Computed values

1. Ti2MgO4 spinel (Fd-3m, no. 227): SCAN volume 11 Å³ per atom
2. NbTaC2 (P4/mmm, no. 123): r2SCAN meta-GGA volume 11 Å³ per atom
3. Ni4Sn3Sb9 (Cm): DFT (PBE) volume 24 Å³ per atom
4. SnAsGe2 (Pmm2, no. 25): PET-OMat-S (machine-learned potential) volume 22 Å³ per atom
5. CrMoSr2O6 (P4/mmm, no. 123), (001)-plane biaxial strain: +1%: DFT-LDA (remark: not the ground state) volume 12 Å³ per atom
6. PZT 50/50 (R3m, no. 160): r2SCAN meta-GGA volume 14 Å³ per atom
7. Sn2SeTe (R-3m): DFT (PBE) volume 31 Å³ per atom
8. zirconium tetrabromide (P2/c, no. 13), (001)-plane biaxial strain: +3%: r2SCAN+D3(BJ) volume 34 Å³ per atom
9. LaPt5 (P6/mmm): DFT (PBEsol) volume 18 Å³ per atom; vs experiment: volume 18.42 Å³/atom (diffraction)
10. AlTaO4 (Cmc21), at 10 GPa: SevenNet-0 (machine-learned potential) volume 11 Å³ per atom; vs experiment: AlTaO4 (C2/m) at ambient pressure: volume 11.73 Å³/atom (diffraction)
11. cadmium sulfate (Cmcm, no. 63): DFT (PBEsol) volume 12 Å³ per atom; vs experiment: CdSO4 (Pmn21): volume 12.12 Å³/atom (diffraction)
12. Hf5ZrN6 (C2/m), -1% biaxial strain in the (001) plane: PET-OMAD-S (machine-learned potential) volume 11 Å³ per atom
13. CePd2Ga2 (P4/nmm), +1.5% biaxial strain in the (110) plane: r2SCAN meta-GGA volume 19 Å³ per atom
14. CrTi2N3 (P-3m1, no. 164), +3% axial strain in the [0001] direction: DFT (PBE) volume 9 Å³ per atom
15. PbSiP2 (P3m1), -1.6% biaxial strain in the (0001) plane: SevenNet-l3i5+D3(BJ) (machine-learned potential) volume 24 Å³ per atom
16. Ba2ZrTe4 (I4/mmm): PET-OMat-S (machine-learned potential) volume 40 Å³ per atom
17. GaSrGeH (P3m1, no. 156): PET-OMat-S+D3(BJ) (machine-learned potential) volume 19 Å³ per atom
18. SnGe (R3m, no. 160), (0001)-plane biaxial strain: -1.6%: MACE-MPA-0 (machine-learned potential) volume 29 Å³ per atom
19. RuCo2Si6 (P-3m1), -1.5% uniaxial strain along [0001]: MACE-MPA-0 (machine-learned potential) volume 14 Å³ per atom
20. fcc vanadium dihydride: DFT (PBEsol) volume 6 Å³ per atom; vs experiment: volume 6.49 Å³/atom (diffraction)
21. BiAlPb2O6 (Fm-3m, no. 225), at a pressure of 8 GPa: DFT (PBEsol) volume 12 Å³ per atom
22. Li5TaS5 (C2/m): LAK volume 19 Å³ per atom
23. Fe4Mn (I4/mmm, no. 139), (001)-plane biaxial strain: +2%: MEAM (force field) (remark: doubtful: it relaxed to a cell whose proportions differ from the given one's by over 8%) volume 12 Å³ per atom
24. CoPd (P3m1), +1.5% uniaxial strain along [1-100]: DFT (PBEsol) volume 13 Å³ per atom
25. NiRuSi2 (P21, no. 4), +1.6% axial strain in the [001] direction: MACE-MPA-0+D3(BJ) (machine-learned potential) volume 12 Å³ per atom
26. Cr2Nb (P63/mmc, no. 194): SevenNet-0 (machine-learned potential) volume 14 Å³ per atom; vs experiment: Cr2Nb (Fd-3m): volume 14.13 Å³/atom (diffraction)
27. YSr2TaO6 (P4/mmm), at 12 GPa: CHGNet 0.3.0 (machine-learned potential) volume 14 Å³ per atom; vs experiment: YSr2TaO6 (P21/c) at ambient pressure: volume 14.04 Å³/atom (293 K, diffraction)
28. CrHfN2 (P-6m2, no. 187): DFT (PBEsol) volume 10 Å³ per atom
29. MnTiMg2O6 (P4/mmm, no. 123): PET-OMat-S (machine-learned potential) (remark: not the ground state) volume 11 Å³ per atom
30. Cu2NiCo (Pmm2, no. 25), -1% axial strain in the [100] direction: EAM (force field) volume 11 Å³ per atom
31. NbTaAg2O6 (R3, no. 146), (11-20)-plane biaxial strain: +1.6%: DFT (PBEsol) volume 12 Å³ per atom
32. Zn13K (Fm-3c, no. 226): SevenNet-l3i5 (machine-learned potential) volume 17 Å³ per atom; vs experiment: volume 16.94 Å³/atom (diffraction)